| compound | space group | system | measured | functional | remark | result |
|---|---|---|---|---|---|---|
| hexagonal HfCrN2 (hafnium chromium nitride) | P-6m2 | - | - | PET-OMat-S (machine-learned potential) | - | elastic stiffness constant C44 153.9 GPa; Voigt-Reuss-Hill Poisson ratio ν_VRH 0.269; polycrystalline longitudinal elastic wave velocity v_l 6.727 km s⁻¹; polycrystalline shear wave velocity 3.780 km s⁻¹; Debye temperature from elastic constants 583.9 K |
| tetragonal CuO (cupric oxide) | P4_2/mmc | - | CuO (C2/c): Poisson's ratio = 0.31 (polycrystal, measured elastic data extrapolated to full density), Debye temperature = 390 K (calorimetric, low-temperature heat capacity) | SevenNet-l3i5 (machine-learned potential) | - | elastic stiffness constant C44 11.36 GPa; Voigt-Reuss-Hill Poisson ratio ν_VRH 0.424; polycrystalline longitudinal elastic wave velocity v_l 5.343 km s⁻¹; polycrystalline shear wave velocity 1.939 km s⁻¹; Debye temperature from elastic constants 293.6 K |
| Ba2ZrSnO6 | P4/mmm | - | - | MACE-MPA-0 (machine-learned potential) | - | elastic stiffness constant C44 77.30 GPa; Voigt-Reuss-Hill Poisson ratio ν_VRH 0.255; polycrystalline longitudinal elastic wave velocity v_l 6.251 km s⁻¹; polycrystalline shear wave velocity 3.583 km s⁻¹; Debye temperature from elastic constants 480.0 K |
| Zn3SSeTe | P3m1 | - | - | Stillinger-Weber (force field) | - | elastic stiffness constant C44 29.72 GPa; Voigt-Reuss-Hill Poisson ratio ν_VRH 0.323; polycrystalline longitudinal elastic wave velocity v_l 5.272 km s⁻¹; polycrystalline shear wave velocity 2.694 km s⁻¹; Debye temperature from elastic constants 311.9 K |
| trigonal NiZnGe2 (nickel zinc germanide) | P-3m1 | - | - | PET-OMat-S (machine-learned potential) | - | elastic stiffness constant C44 33.77 GPa; Voigt-Reuss-Hill Poisson ratio ν_VRH 0.339; polycrystalline longitudinal elastic wave velocity v_l 4.338 km s⁻¹; polycrystalline shear wave velocity 2.140 km s⁻¹; Debye temperature from elastic constants 282.3 K |
| Fe2PtNi2 | R-3m | - | - | EAM (force field) | - | elastic stiffness constant C44 42.87 GPa |
| rhombohedral NbAl5 intermetallic | R-3c | - | - | MACE-MPA-0 (machine-learned potential) | - | elastic stiffness constant C44 84.30 GPa |
| rhombohedral Nb3V3Mn2 intermetallic | R3m | - | - | PET-OMat-S (machine-learned potential) | - | elastic stiffness constant C44 60.52 GPa; Voigt-Reuss-Hill Poisson ratio ν_VRH 0.393; polycrystalline longitudinal elastic wave velocity v_l 5.710 km s⁻¹; polycrystalline shear wave velocity 2.396 km s⁻¹; Debye temperature from elastic constants 330.7 K |
| rhombohedral NiAgCu2 intermetallic | R-3m | - | - | PET-OMat-S (machine-learned potential) | - | elastic stiffness constant C44 39.29 GPa; Voigt-Reuss-Hill Poisson ratio ν_VRH 0.345; polycrystalline longitudinal elastic wave velocity v_l 4.629 km s⁻¹; polycrystalline shear wave velocity 2.252 km s⁻¹; Debye temperature from elastic constants 319.4 K |
| tetragonal Sr2TiSnO6 (strontium titanium tin oxide) | P4/mmm | - | - | rigid-ion Morse (force field) | - | elastic stiffness constant C44 103.8 GPa |
| CuAu-ordered GaP0.5As0.5 | P-4m2 | - | - | GFN1-xTB (tight binding) | - | elastic stiffness constant C44 40.28 GPa; Voigt-Reuss-Hill Poisson ratio ν_VRH 0.279; Vickers hardness predicted by an empirical model 4.931 GPa; polycrystalline longitudinal elastic wave velocity v_l 4.923 km s⁻¹; polycrystalline shear wave velocity 2.727 km s⁻¹; Debye temperature from elastic constants 317.1 K |
| α-quartz silica | - | - | C44 = 57.8 GPa (α (trigonal), single crystal, 298 K), Poisson's ratio = 0.082 (trigonal, 293 K, polycrystal average from single-crystal data), longitudinal speed of sound = 6.048 km/s (295 K, Voigt-Reuss-Hill average of measured elastic constants), transverse speed of sound = 4.09 km/s (295 K, Voigt-Reuss-Hill average of measured elastic constants), Debye temperature = 560 K (quartz, single crystal, low-temperature limit) | MACE-MPA-0 (machine-learned potential) | - | elastic stiffness constant C44 52.24 GPa; Voigt-Reuss-Hill Poisson ratio ν_VRH 0.069; polycrystalline longitudinal elastic wave velocity v_l 6.064 km s⁻¹; polycrystalline shear wave velocity 4.127 km s⁻¹; Debye temperature from elastic constants 564.4 K |
| trigonal S (sulfur) | P3_121 | - | S (amorphous, glassy): Poisson's ratio = 0.379 (273 K); S (α, orthorhombic, Fddd): Debye temperature = 250 K (40 K) | LDA | - | elastic stiffness constant C44 24.71 GPa; Voigt-Reuss-Hill Poisson ratio ν_VRH 0.287; polycrystalline longitudinal elastic wave velocity v_l 3.972 km s⁻¹; polycrystalline shear wave velocity 2.171 km s⁻¹; Debye temperature from elastic constants 261.9 K |
| tetragonal NbMoRu6 intermetallic | P4/mmm | - | - | PET-OMat-S (machine-learned potential) | - | elastic stiffness constant C44 171.9 GPa; Voigt-Reuss-Hill Poisson ratio ν_VRH 0.296; polycrystalline longitudinal elastic wave velocity v_l 6.213 km s⁻¹; polycrystalline shear wave velocity 3.343 km s⁻¹; Debye temperature from elastic constants 455.0 K |
| half-Heusler ScPtSb | F-43m | - | - | r2SCAN | - | elastic stiffness constant C44 68.53 GPa; Voigt-Reuss-Hill Poisson ratio ν_VRH 0.291; polycrystalline longitudinal elastic wave velocity v_l 4.681 km s⁻¹; polycrystalline shear wave velocity 2.542 km s⁻¹; Debye temperature from elastic constants 304.2 K |
| KSbO2 | R-3m | - | - | MACE-MPA-0 (machine-learned potential) | - | elastic stiffness constant C44 27.38 GPa; Voigt-Reuss-Hill Poisson ratio ν_VRH 0.304; polycrystalline longitudinal elastic wave velocity v_l 4.981 km s⁻¹; polycrystalline shear wave velocity 2.645 km s⁻¹; Debye temperature from elastic constants 340.1 K |
| TiWCo4 | R-3m | - | - | MACE-MPA-0 (machine-learned potential) | - | elastic stiffness constant C44 80.63 GPa; Voigt-Reuss-Hill Poisson ratio ν_VRH 0.313; polycrystalline longitudinal elastic wave velocity v_l 5.421 km s⁻¹; polycrystalline shear wave velocity 2.828 km s⁻¹; Debye temperature from elastic constants 408.3 K |
| tetragonal Rb2InGaSe4 (rubidium indium gallium selenide) | I-42m | - | - | PET-OMat-S (machine-learned potential) | - | elastic stiffness constant C44 6.65 GPa |
| tetragonal Li2CaI4 (lithium calcium iodide) | P-42m | - | - | PET-OMAD-S (machine-learned potential) | - | elastic stiffness constant C44 3.40 GPa |
| trigonal HfNb5N6 (hafnium niobium nitride) | P-31m | - | - | MACE-MPA-0 (machine-learned potential) | - | elastic stiffness constant C44 135.1 GPa |
| tetragonal ordered Ge2.5Sn0.5N4 | I-4 | - | - | PET-MAD-S 1.6 (machine-learned potential) | - | elastic stiffness constant C44 137.7 GPa; Voigt-Reuss-Hill Poisson ratio ν_VRH 0.285; Vickers hardness predicted by an empirical model 14.18 GPa; polycrystalline longitudinal elastic wave velocity v_l 7.258 km s⁻¹; polycrystalline shear wave velocity 3.979 km s⁻¹; Debye temperature from elastic constants 578.9 K |
| trigonal CaMg2N2 (calcium magnesium nitride) | P-3m1 | - | - | PET-OMAD-S (machine-learned potential) | - | elastic stiffness constant C44 95.74 GPa; Voigt-Reuss-Hill Poisson ratio ν_VRH 0.212; polycrystalline longitudinal elastic wave velocity v_l 8.460 km s⁻¹; polycrystalline shear wave velocity 5.115 km s⁻¹; Debye temperature from elastic constants 715.1 K |
| hexagonal TaAs (tantalum arsenide) | P-62m | - | - | PET-MAD-S 1.6 (machine-learned potential) | - | elastic stiffness constant C44 75.82 GPa; Voigt-Reuss-Hill Poisson ratio ν_VRH 0.382; polycrystalline longitudinal elastic wave velocity v_l 3.973 km s⁻¹; polycrystalline shear wave velocity 1.734 km s⁻¹; Debye temperature from elastic constants 214.6 K |
| ScAl3O6 | P-3m1 | - | - | MACE-MPA-0 (machine-learned potential) | - | elastic stiffness constant C44 138.1 GPa; Voigt-Reuss-Hill Poisson ratio ν_VRH 0.279; polycrystalline longitudinal elastic wave velocity v_l 9.461 km s⁻¹; polycrystalline shear wave velocity 5.237 km s⁻¹; Debye temperature from elastic constants 807.0 K |
| tetragonal Cd2HgSeTe2 | I-4m2 | - | - | PBEsol+D3 | - | elastic stiffness constant C44 18.13 GPa; Voigt-Reuss-Hill Poisson ratio ν_VRH 0.386; polycrystalline longitudinal elastic wave velocity v_l 3.213 km s⁻¹; polycrystalline shear wave velocity 1.387 km s⁻¹; Debye temperature from elastic constants 147.1 K |
| tetragonal LaNdB4C4 | P4/m | - | - | MACE-MPA-0 (machine-learned potential) | - | elastic stiffness constant C44 67.45 GPa; Voigt-Reuss-Hill Poisson ratio ν_VRH 0.283; polycrystalline longitudinal elastic wave velocity v_l 7.751 km s⁻¹; polycrystalline shear wave velocity 4.266 km s⁻¹; Debye temperature from elastic constants 632.7 K |
| rhombohedral Mg2AsBr | R3m | - | - | LDA | - | elastic stiffness constant C44 7.41 GPa; Voigt-Reuss-Hill Poisson ratio ν_VRH 0.361; polycrystalline longitudinal elastic wave velocity v_l 3.740 km s⁻¹; polycrystalline shear wave velocity 1.746 km s⁻¹; Debye temperature from elastic constants 193.4 K |
| tetragonal Cs2RbI3 (cesium rubidium iodide) | I4/mmm | - | - | MACE-MPA-0+D3(BJ) (machine-learned potential) | - | elastic stiffness constant C44 2.12 GPa |
| rhombohedral Ca3Zn2O5 (calcium zinc oxide) | R-3m | - | - | rigid-ion Morse (force field) | - | elastic stiffness constant C44 82.62 GPa |
| Hg2STe | R3m | on the lattice of Cd2STe | - | Stillinger-Weber (force field) | - | elastic stiffness constant C44 16.14 GPa; Voigt-Reuss-Hill Poisson ratio ν_VRH 0.354; polycrystalline longitudinal elastic wave velocity v_l 3.003 km s⁻¹; polycrystalline shear wave velocity 1.426 km s⁻¹; Debye temperature from elastic constants 155.2 K |
| tetragonal CaZnO2 (calcium zinc oxide) | P-4m2 | - | - | rigid-ion Morse (force field) | - | elastic stiffness constant C44 19.01 GPa; Voigt-Reuss-Hill Poisson ratio ν_VRH 0.428; polycrystalline longitudinal elastic wave velocity v_l 5.103 km s⁻¹; polycrystalline shear wave velocity 1.813 km s⁻¹; Debye temperature from elastic constants 251.1 K |
| rhombohedral ordered TiS1.75Se0.25 | R3m | in the Ge4S7Se lattice | - | PBE | doubtful | elastic stiffness constant C44 20.87 GPa; Voigt-Reuss-Hill Poisson ratio ν_VRH 0.274; polycrystalline longitudinal elastic wave velocity v_l 4.462 km s⁻¹; polycrystalline shear wave velocity 2.489 km s⁻¹; Debye temperature from elastic constants 300.8 K |